{"compound": "BeRe2Si3", "space_group": "C2", "method": "DFT (r2SCAN)", "magnetization M [μB per atom]": 0.00}
{"compound": "chalcopyrite AgInS2", "space_group": "I-42d", "method": "DFT (r2SCAN)", "optical dielectric constant calculated with r2SCAN": 6.67}
{"compound": "Ge3Ti5", "space_group": "P63/mcm", "method": "DFT (r2SCAN)", "volumetric mass density [g cm⁻³]": 5.92, "energy above the convex hull of competing phases [meV/atom]": -54, "cohesive energy of the solid [eV per atom]": 5.13, "density of states at the Fermi level [per eV per atom]": 0.55}
{"compound": "Au3Cs3Sb2", "space_group": "R-3m", "system": "gap: HSE06, wavelength: 589, thickness: 500", "method": "an independent-particle absorption spectrum (r2SCAN+rVV10, shifted to HSE06's gap)", "calculated absorption onset relative to the band gap [eV]": 0.17, "polarization anisotropy of the absorption onset [eV]": 0.01, "optical absorption coefficient α at 589 nm [per μm]": 1.91, "theoretical maximum solar cell efficiency for a film 500 nm thick [%]": 21.7, "index of refraction at 589 nm": 3.66, "Δn at 589 nm": 0.158}
{"compound": "ClCsGeI2", "space_group": "Cm", "method": "HSEsol", "enthalpy of formation [eV per atom]": -1.07}
{"compound": "ordered Mg0.75Zn0.25Se", "space_group": "P-43m", "method": "HSEsol", "volume [Å³/atom]": 25.0}
{"compound": "BrI3Ta", "space_group": "C2/m", "method": "r2SCAN+rVV10", "volume [Å³/atom]": 34.3}
{"compound": "BaLaCuTeSe2", "space_group": "Cmcm", "method": "hybrid DFT (HSE06)", "calculated electronic band gap [eV]": 1.69}
{"compound": "AgCaO4V", "space_group": "Fdd2", "method": "r2SCAN+U", "volumetric mass density [g cm⁻³]": 4.43, "energy above the convex hull of competing phases [meV/atom]": 22}
{"compound": "Gd2Pd2Tl", "space_group": "P4/mbm", "method": "DFT (r2SCAN)", "enthalpy of formation [eV per atom]": -0.79}
{"compound": "B2Be3Si", "space_group": "Pn-3m", "system": "ISPIN = 1", "method": "DFT (r2SCAN)", "enthalpy of formation [eV per atom]": -0.02}
{"compound": "RbNa3O2", "space_group": "P21/m", "method": "hybrid DFT (HSE06)", "calculated electronic band gap [eV]": 3.35}
{"compound": "CrF5Mn", "space_group": "C2/c", "method": "r2SCAN+U", "volume [Å³/atom]": 12.9, "lab value": "volume = 13.26 Å³/atom (diffraction)"}
{"compound": "K2MnCl6", "space_group": "Fm-3m", "method": "DFT (r2SCAN)", "volume [Å³/atom]": 25.3, "lab value": "volume = 24.92 Å³/atom (diffraction)"}
{"compound": "Cu2S2Sr", "space_group": "I4/mmm", "method": "HSEsol", "volume [Å³/atom]": 17.4}
{"compound": "Gd2HfN4Ta", "space_group": "P2/m", "method": "DFT-PBE", "enthalpy of formation [eV per atom]": -1.50}
{"compound": "NTc", "space_group": "P42/mmc", "method": "DFT-PBE", "magnetization M [μB per atom]": 0.00}
{"compound": "H4La2Te", "space_group": "P-3m1", "method": "r2SCANh", "volume [Å³/atom]": 16.5}
{"compound": "LiCoBe4", "space_group": "F-43m", "method": "DFT (r2SCAN)", "enthalpy of formation [eV per atom]": 0.00}
{"compound": "B4CoTh", "space_group": "P4/mmm", "method": "DFT (r2SCAN)", "lowest Drude plasma frequency in any crystal direction [eV]": 2.67, "highest Drude plasma frequency along any direction [eV]": 4.57, "Fermi velocity (RMS average) [10⁵ m/s]": 4.61, "resistivity–mean free path product [10⁻¹⁶ Ω m²]": 14.5, "ρλ along the best axis [10⁻¹⁶ Ω m²]": 11.8, "ρ × λ (worst-case axis) [10⁻¹⁶ Ω m²]": 27.2}
{"compound": "Fr2TlScCl6", "space_group": "P21", "method": "HSEsol", "calculated electronic band gap [eV]": 5.13}
{"compound": "Ti3VO6", "space_group": "C2", "method": "r2SCAN+U+rVV10", "volumetric mass density [g cm⁻³]": 4.49}
{"compound": "Cs2HgNiCl6", "space_group": "I4/mmm", "method": "DFT (r2SCAN)", "largest site-resolved magnetic moment [Bohr magnetons]": 1.56, "saturation magnetic polarisation Js [T]": 0.00, "FM stabilisation energy against the most favourable competing order [meV per magnetic atom]": -61}
{"compound": "Ga4Li", "space_group": "I4/m", "method": "DFT-PBE", "enthalpy of formation [eV per atom]": -0.13}